Ta2NbWO6 [R3] by PET-MAD-S 1.6 (machine-learned potential) (remark: doubtful: the cell and its end members may not have kept one structure) => energy of mixing ΔE_mix (reference states: Nb3WO6 and Ta3WO6, both in space group R3) -14.71 meV per atom
Hg2AsI2 [P-1], at a pressure of 6 GPa by r2SCAN+D3(BJ) => unit cell dimension a 6.552 angstrom, lattice parameter b 7.019 angstrom, unit cell dimension c 7.204 angstrom, mass per unit volume 8.709 g cm⁻³, nearest-neighbor distance averaged over all atoms 2.580 angstrom, d_min(I–first shell) 2.732 angstrom
AuAg2In [Pmmm] by PET-MAD-S 1.6 (machine-learned potential) => compression modulus 79 GPa
In2PBi [R3m] by PET-MAD-S 1.6 (machine-learned potential) (remark: without LO-TO splitting) => highest Γ-point phonon frequency 313 cm⁻¹
CaMg3Rh4N4 [I-42m] by MS-B86bl => atomic volume 14.1 Å³/atom
Ca2Mg2Se3S [Amm2] by DFT (PBEsol) (remark: doubtful: the cell and its end members may not have kept one structure) => energy of mixing ΔE_mix (reference states: CaMgS2 and CaMgSe2, both in space group Cmcm) 6.762 meV per atom
CdBe4S4Se [I-4m2] by hybrid DFT (HSE06) (remark: doubtful) => CBM effective mass 0.39 mₑ
Pd3Cu [P63/mmc] by DFT (PBEsol) => lowest ω_opt(Γ) (< 0 if imaginary) 77.24 cm⁻¹, phonon-limited basal-plane resistivity at room temperature 9.467 μΩ·cm, phonon resistivity ρ_ph parallel to c at room temperature 22.55 μΩ·cm, electron-phonon coupling constant λ 0.290, electron MFP at room temperature 9.344 nm
Cs4BeBi2 [R-3m] by DFT (PBEsol) => single-crystal elastic constant C13 4.83 GPa, single-crystal elastic constant C33 26.94 GPa, single-crystal elastic constant C44 3.23 GPa, Poisson's ratio (Hill) 0.318, isotropic aggregate V_P 1.921 km/s, polycrystalline transverse sound velocity 0.992 km/s
silver metaantimonate (AgSbO3) [C2/m] by DFT (r2SCAN) => atomic volume 14.1 Å³/atom [experiment: AgSbO3 (Fd-3m): volume = 13.44 Å³/atom (298 K, diffraction)]
Hg3S2Se [Cmc21] by hybrid DFT (HSE06) => E_f -0.27 eV atom⁻¹
Hf3TiO8 [C2/m], -2.4% biaxial strain in the (001) plane, other dimensions held by SevenNet-0 (machine-learned potential) => E(ε) − E(0) 21.29 meV per atom, avg. in-plane stress (+ = tension) -11.95 GPa
monoclinic WO3 [P21/c], +3% uniaxial strain along [010] by DFT (r2SCAN) (remark: doubtful: the cells may differ in a second way, such as a distortion that only some of them made, so their differences needn't come from the stated change) => E(ε) − E(0) -1.277 meV per atom, uniaxial stress (tension positive) 0.695 GPa
delta-Sb2Te, under biaxial strain of +0.75% in the (10-10) plane by r2SCAN+D4 => theoretical energy gap 0.00 eV
RhTaO4 [I41md] by DFT (PBEsol) => E_f -2.00 eV atom⁻¹
HfPdGe [F-43m] by DFT (PBEsol) (remark: without LO-TO splitting) => highest Γ-point phonon frequency 206 cm⁻¹